Formula  Space group  System  Theory  Remark  Result  experiment
Ba2SiTe4  No. 11  -  Boltzmann equation in r2SCAN+rVV10  -  mean width of the phonons, as a share of their frequency, at 300 K by the Boltzmann equation in r2SCAN 11.00 %  -
Mn-Zn-Ga compound MnZn2Ga  No. 123  -  Meep, on r2SCAN  -  wire-grid extinction ratio at 193 nm 13.4 dB; wire-grid transmittance at 193 nm 33 %  -
(110) Fe2ZnCu6Si3S12 surface  No. 82  -  r²SCAN  may be polar  surface energy 0.63 J/m2  -
ε-In2S3  -  -  perturbation theory (r2SCAN)  -  electronic permittivity, as AMSET was given it 7.9  -
thallium indium selenide (TlIn5Se7)  No. 11  -  r2SCAN+rVV10  -  density 6.52 g/cm³; energy above competing phases -10 meV/atom; cohesive energy 3.31 eV/atom  -
ordered Mg0.75Cd0.25Se  No. 215  -  derived from AMSET without the carriers' screening of phonons (r2SCAN's bands fitted to HSE06's, with spin-orbit coupling), and from the phonons' Boltzmann equation (r2SCAN+rVV10)  -  peak figure of merit with holes at 600 K for the lattice scaled from 300 K 0.111  -
platinum germanide (PtGe2)  No. 225  (111) surface plane  r²SCAN  -  work function 4.41 eV  -
strontium aluminum germanide (SrAlGe)  No. 187  -  G0W0@r2SCAN  -  narrowing of the bands at the Fermi level by G0W0 from r2SCAN 2 %; occupied bandwidth by G0W0 from r2SCAN 6.40 eV; quasiparticle weight Z at the Fermi level by G0W0 from r2SCAN 0.703  -
lanthanum tungsten oxide (La6WO12)  No. 148  -  HSE06  -  calculated least direct gap 4.63 eV; calculated band gap with spin-orbit coupling 4.49 eV  -
Ga3PSe3  No. 160  -  HSE06  -  complexity factor of the holes in HSE06 2.8; hole mass in HSE06, in the lightest direction 0.17 mₑ; hole mass in HSE06, in the heaviest direction 1.63 mₑ; least vertical distance from the holes' band to the next, near its edge, in HSE06 0.26 eV; assured complexity factor of the holes in HSE06 1.7; assured density-of-states mass of the holes in HSE06 0.75 mₑ  -
Sc4In3Al  P4/mmm  -  LDA  -  density 5.69 g/cm³; energy above competing phases 6 meV/atom; states at Fermi level 0.90 per eV per atom  -
cesium copper cadmium sulfide (CsCuCdS2)  No. 67  -  HSE06  -  calculated least direct gap 3.43 eV; density 4.42 g/cm³; energy above competing phases 6 meV/atom  -
W2SeS3  P3m1  -  vdW-DF-cx  -  density 8.21 g/cm³; energy above competing phases 7 meV/atom  -
Mn5Al  Cmmm  -  r²SCAN  -  mean ε2 of the transitions between bands from 800 to 2500 nm 36.6; mean absorption of a small sphere in water from 700 to 1350 nm 5.3 μm² per μm³; mean absorption of a small sphere in water from 400 to 700 nm 15.8 μm² per μm³  -
hexagonal LaO3H3  -  -  r²SCAN  -  magnetic moment 0.00 μB/atom  -
silver zirconium fluoride (Ag2ZrF7)  No. 63  -  PBE0  -  calculated band gap 3.47 eV  -
SbSiTe3  R-3  -  HSE06  -  calculated band gap 1.15 eV  band gap 0.6 eV (powder, optical absorption edge)
InSbTe3  No. 160  -  r²SCAN  -  electronic permittivity by r2SCAN 16.38  -
Ta2VSe6  C2/m  -  r2SCAN+rVV10  -  formation energy -0.93 eV/atom  -
Zr-Ni-Zn compound Zr4NiZn  No. 123  -  r²SCAN  -  magnetic moment 0.00 μB/atom  -
BeSiAsP  Cc  -  r²SCAN  -  lattice thermal conductivity along a at 300 K by the Boltzmann equation in r2SCAN 74.57 W/(m K); lattice thermal conductivity along b at 300 K by the Boltzmann equation in r2SCAN 74.67 W/(m K); lattice thermal conductivity along c at 300 K by the Boltzmann equation in r2SCAN 79.79 W/(m K); free path beyond which half of the heat is carried at 300 K by the Boltzmann equation in r2SCAN 557.7 nm; mean lattice thermal conductivity with one isotope of each element at 300 K by the Boltzmann equation in r2SCAN 76.57 W/(m K); share of the heat-carrying phonons' scattering that is by four-phonon collisions at 300 K by the Boltzmann equation in r2SCAN 5.3 %  -
PbCd2SiP4  No. 82  -  PBEsol, with HSE06's band energies  not converged  hole mobility along c, where the crystal is tetragonal, trigonal or hexagonal 120 cm²/(V s); hole mobility from full matrix elements, along the best axis 120 cm²/(V s)  -
NiGeTeO6  No. 149  start: r²SCAN  G0W0@r2SCAN  -  band gap by G0W0 from r2SCAN 3.86 eV; least direct gap within one spin by G0W0 from r2SCAN 3.89 eV; splitting of the conduction edge between the spins by G0W0 from r2SCAN 0.00 eV; splitting of the valence edge between the spins by G0W0 from r2SCAN 0.00 eV  -
La3SnO  Pm-3m  -  r²SCAN  -  volume 25.9 Å³/atom  -